wurtzite MgSe [P63mc, hexagonal] by PET-OMat-S+D3(BJ) (machine-learned potential) → direction-averaged lattice contribution to the thermal conductivity at room temperature 15.46 W m-1 K-1, lattice thermal conductivity perpendicular to the c axis at room temperature 15.08 W m-1 K-1, lattice thermal conductivity in the c direction at room temperature 16.24 W m-1 K-1, isotopically pure lattice thermal conductivity κ_pure at room temperature, averaged over x, y and z 16.51 W m-1 K-1
β-Ga2O3 [C2/m], +1.5% biaxial strain in the (010) plane by r2SCAN meta-GGA → direction-averaged lattice contribution to the thermal conductivity at room temperature 16.66 W m-1 K-1, isotopically pure lattice thermal conductivity κ_pure at room temperature, averaged over x, y and z 16.82 W m-1 K-1; vs experiment: unstrained Ga2O3 (β, C2/m): thermal conductivity = 0.2 W/(cm K)
chalcopyrite AgInSe2 by DFT (PBEsol) (remark: doubtful) → direction-averaged lattice contribution to the thermal conductivity at room temperature 1.392 W m-1 K-1, lattice thermal conductivity in the c direction at room temperature 1.316 W m-1 K-1; vs experiment: thermal conductivity = 3 W/(m K) (298 K)
wurtzite HgS by DFT (PBEsol) → direction-averaged lattice contribution to the thermal conductivity at room temperature 1.757 W m-1 K-1, lattice thermal conductivity perpendicular to the c axis at room temperature 1.661 W m-1 K-1, isotopically pure lattice thermal conductivity κ_pure at room temperature, averaged over x, y and z 1.762 W m-1 K-1
ZnSnSb2 [P-4m2, tetragonal] by PET-OMat-S (machine-learned potential) → direction-averaged lattice contribution to the thermal conductivity at room temperature 10.45 W m-1 K-1, lattice thermal conductivity perpendicular to the c axis at room temperature 11.11 W m-1 K-1, lattice thermal conductivity in the c direction at room temperature 9.133 W m-1 K-1, isotopically pure lattice thermal conductivity κ_pure at room temperature, averaged over x, y and z 10.69 W m-1 K-1; vs experiment: ZnSnSb2 (I-42d): thermal conductivity = 4.1 W/(m K) (polycrystal, 85% dense, 295 K, less the electrons' part, laser flash)
beta-ZnMoO4 by DFT (PBEsol) (remark: doubtful: two programs disagree under PBEsol) → direction-averaged lattice contribution to the thermal conductivity at room temperature 3.549 W m-1 K-1, isotopically pure lattice thermal conductivity κ_pure at room temperature, averaged over x, y and z 3.577 W m-1 K-1
BaSb2O6 [P-31m] by PET-OMat-S (machine-learned potential) → direction-averaged lattice contribution to the thermal conductivity at room temperature 6.706 W m-1 K-1, lattice thermal conductivity perpendicular to the c axis at room temperature 8.256 W m-1 K-1, lattice thermal conductivity in the c direction at room temperature 3.607 W m-1 K-1, isotopically pure lattice thermal conductivity κ_pure at room temperature, averaged over x, y and z 6.750 W m-1 K-1
zinc-blende ZnSe by DFT (PBEsol) (remark: doubtful) → direction-averaged lattice contribution to the thermal conductivity at room temperature 19.82 W m-1 K-1, isotopically pure lattice thermal conductivity κ_pure at room temperature, averaged over x, y and z 20.85 W m-1 K-1; vs experiment: thermal conductivity = 18 W/(m K) (cubic, single crystal)
zinc-blende SiGe [F-43m, cubic] by r2SCAN meta-GGA → direction-averaged lattice contribution to the thermal conductivity at room temperature 132.5 W m-1 K-1, isotopically pure lattice thermal conductivity κ_pure at room temperature, averaged over x, y and z 201.0 W m-1 K-1
CaCN2 [R-3m, rhombohedral] by DFT (PBEsol) (remark: doubtful: two programs disagree under PBEsol) → direction-averaged lattice contribution to the thermal conductivity at room temperature 15.16 W m-1 K-1, lattice thermal conductivity perpendicular to the c axis at room temperature 15.31 W m-1 K-1, lattice thermal conductivity in the c direction at room temperature 14.87 W m-1 K-1, isotopically pure lattice thermal conductivity κ_pure at room temperature, averaged over x, y and z 15.36 W m-1 K-1
Al2BP3 [I-4m2, tetragonal], +4.5% shear strain between [001] and [110] by PET-OMat-S (machine-learned potential) → direction-averaged lattice contribution to the thermal conductivity at room temperature 39.60 W m-1 K-1, lattice thermal conductivity perpendicular to the c axis at room temperature 43.48 W m-1 K-1, isotopically pure lattice thermal conductivity κ_pure at room temperature, averaged over x, y and z 39.89 W m-1 K-1
AlAs [P42/mnm, tetragonal] by PET-MAD-S 1.6 (machine-learned potential) → direction-averaged lattice contribution to the thermal conductivity at room temperature 33.43 W m-1 K-1, lattice thermal conductivity perpendicular to the c axis at room temperature 28.20 W m-1 K-1, lattice thermal conductivity in the c direction at room temperature 43.90 W m-1 K-1, isotopically pure lattice thermal conductivity κ_pure at room temperature, averaged over x, y and z 33.43 W m-1 K-1; vs experiment: AlAs (F-43m): thermal conductivity = 0.8 W/(cm K) (300 K), thermal conductivity = 0.91 W/(cm K); AlAs (zincblende, F-43m): thermal conductivity = 91 W/(m K) (298 K)